PET-OMat-S+D3(BJ) (machine-learned potential) predicts that GeSiO4 (P2_1, #4) has a mean atomic volume of 14.1 A^3/atom.
PET-MAD-S 1.6+D3(BJ) (machine-learned potential) gives HfSi4C5 (I-4m2, #119) a mean atomic volume of 11.2 A^3/atom.
GGA-PBEsol gives Ga2AlP3 (P3m1, #156) (+2.4% uniaxial strain along [1-100]) a mean atomic volume of 20.5 A^3/atom.
GGA-PBEsol predicts that InBAs2 (R3m, #160) has a mean atomic volume of 20.4 A^3/atom.
MACE-MPA-0 (machine-learned potential) predicts that HfTa2TiSi4 (Pmmm, #47) (at 10 GPa) has a mean atomic volume of 14.9 A^3/atom.
GGA-PBEsol predicts that InGaGe (P6_3/mmc, #194) has a mean atomic volume of 22.3 A^3/atom.
GGA-PBEsol predicts that ZrTiH2 (Pmmm, #47) (+1% uniaxial strain along [010]) has a mean atomic volume of 11.2 A^3/atom.
GGA-PBE gives LiAsF6 (R-3, #148) (+2% biaxial strain in the (10-10) plane) a mean atomic volume of 13.2 A^3/atom.
MACE-MPA-0 (machine-learned potential) predicts that BaAl2ZrO6 (R32, #155) (at 6 GPa) has a mean atomic volume of 10.9 A^3/atom.
r²SCAN gives In6AlGaS8 (Amm2, #38) a mean atomic volume of 25.8 A^3/atom.
PBE+D3(BJ) predicts that In2PAs (P-4m2, #115) (+2% uniaxial strain along [100]) has a mean atomic volume of 27.3 A^3/atom.
r²SCAN predicts that CdZnSe2 (R3m) has a mean atomic volume of 25.6 A^3/atom.
SevenNet-l3i5 (machine-learned potential) predicts that Ba2TiTaO6 (P4/mmm, #123) (-3% biaxial strain in the (001) plane) has a mean atomic volume of 13.2 A^3/atom.
GGA-PBEsol predicts that MgNiCr4O8 (F-43m, #216) (+2.4% biaxial strain in the (111) plane) has a mean atomic volume of 10.4 A^3/atom.
PET-MAD-S 1.6 (machine-learned potential) predicts that Zr2Ir (I4/mcm) has a mean atomic volume of 20.3 A^3/atom.
MACE-MPA-0 (machine-learned potential) gives Co2Pd (P-3m1) a mean atomic volume of 12.7 A^3/atom.
PBE+U predicts that SrFeB3O7 (Cmme, #67) has a mean atomic volume of 9.5 A^3/atom.
r²SCAN gives MoAg (Cmmm, #65) (+1% biaxial strain in the (100) plane) a mean atomic volume of 16.2 A^3/atom.
MACE-MPA-0+D3(BJ) (machine-learned potential) gives HfSSe (P3m1, #156) (-1.5% uniaxial strain along [0001]) a mean atomic volume of 22.4 A^3/atom.
Experimentally, unstrained FeB (Pnma) has a volume of 8.23 Å³/atom (300 K, diffraction). PET-OMat-S (machine-learned potential) predicts that β-FeB (Pnma) (+2% biaxial strain in the (001) plane) has a mean atomic volume of 8.2 A^3/atom.
PET-OMat-S+D3(BJ) (machine-learned potential) gives W3MoS8 (P-6m2, #187) (+1.2% biaxial strain in the (0001) plane) a mean atomic volume of 17.9 A^3/atom.
DFT-LDA gives Ti2Ag (I4/mmm) (-1.5% uniaxial strain along [110]) a mean atomic volume of 16.0 A^3/atom.
In the lab, LiTaO3 (R3c) shows a volume of 10.56 Å³/atom (diffraction). GGA-PBE gives LiTaO3 (P4/mbm, #127) a mean atomic volume of 11.6 A^3/atom.
GFN1-xTB (tight binding) predicts that W4Se7Te (P3m1, #156) (-1.5% biaxial strain in the (0001) plane) has a mean atomic volume of 18.4 A^3/atom.